Calculated properties

Rb3KI4 (space group Cmmm, no. 65); SOGGA11-X; theoretical lowest direct bandgap 6.147 eV
ZnSnP2 (space group P-4m2, no. 115), (001)-plane biaxial strain: +2%, cell clamped out of plane; PBEsol+D3; theoretical lowest direct bandgap 0.387 eV [experiment: unstrained ZnSnP2 (I-42d): band gap = 1.45 eV (298 K)]
Ga2AlBP4 (space group P-42m); B3PW91; theoretical lowest direct bandgap 2.337 eV
Ba2LaTaO6 (space group C2/m, no. 12), (001)-plane biaxial strain: -3%, cell clamped out of plane; r2SCAN+D3(BJ); theoretical lowest direct bandgap 4.276 eV
PbCdSSe (space group P3m1, no. 156); HSEsol; theoretical lowest direct bandgap 2.026 eV
Cd2Hg3Zn3S8 (space group P3m1, no. 156); HSE06; theoretical lowest direct bandgap 1.293 eV
MgCd2ZnSO3 (space group Pm, no. 6), under uniaxial strain of +0.8% in the [010] direction; r2SCAN; theoretical lowest direct bandgap 0.987 eV
Zn3S2Se (space group I-4m2), -0.5% biaxial strain in the (100) plane; r2SCAN0; theoretical lowest direct bandgap 3.960 eV
YCuSnSe2S (space group Cc, no. 9), -1.2% (100) biaxial strain; evGW@r2SCAN; theoretical lowest direct bandgap 2.325 eV
In2GaN3 (space group P-3m1), at 15 GPa; WC; theoretical lowest direct bandgap 1.165 eV
Al4P3As (space group Amm2, no. 38); WC; theoretical lowest direct bandgap 1.319 eV
AgCuTlInSe4 (space group I-4, no. 82); HSE06; theoretical lowest direct bandgap 0.180 eV
Y2CS (space group R3m); MS1; theoretical lowest direct bandgap 0.716 eV
Tl3AsSe3 (space group R3m, no. 160), at 1.5 GPa; HSE06; theoretical lowest direct bandgap 1.001 eV [experiment: Tl3AsSe3 (R3m) at ambient pressure: band gap = 1.3 eV]
Ta2O5 (space group Pmmn, no. 59), under uniaxial strain of -1.5% in the [010] direction; HSE06; theoretical lowest direct bandgap 4.586 eV [experiment: unstrained Ta2O5 (Amm2): band gap = 4.0 eV (powder, diffuse reflectance)]
LaAuO2 (space group R-3m, no. 166); HSE06; theoretical lowest direct bandgap 3.841 eV
alpha-PbO2-type GeO2, +4.5% shear, axes [010] and [100]; r2SCAN+D3(BJ)-ATM; theoretical lowest direct bandgap 2.855 eV [experiment: unstrained GeO2 (rutile, P42/mnm): band gap = 4.68 eV (10 K, optical absorption)]
BaMgAg2V2O8 (space group P-3, no. 147), under uniaxial strain of +1.5% in the [1-100] direction; HSE12s; theoretical lowest direct bandgap 5.055 eV; strain energy per atom 0.964 meV/atom; uniaxial stress (+ tensile, − compressive) 1.518 GPa
villiaumite (NaF), (111)-plane biaxial strain: +3%, cell clamped out of plane; HSEsol; theoretical lowest direct bandgap 8.151 eV [experiment: unstrained NaF (Fm-3m): band gap = 11.5 eV (approximate value)]
Al3N2P (space group I-4m2, no. 119); r2SCAN+D3(BJ); theoretical lowest direct bandgap 1.032 eV
AgAl2S3I (space group Cm, no. 8), fixed AgGa2S3I cell; r2SCAN; theoretical lowest direct bandgap 2.437 eV
BeOsSn (space group I4mm, no. 107); HSE06; theoretical lowest direct bandgap 1.611 eV; harmonic mean of the directional hole effective masses 0.178 m_0
ZnAl2GeO6 (space group R3, no. 146), fixed ZnAl2SnO6 cell; GW (G0W0 from HSE06); theoretical lowest direct bandgap 6.071 eV
In2GaAlP3Sb (space group Cm); PBE0; theoretical lowest direct bandgap 1.524 eV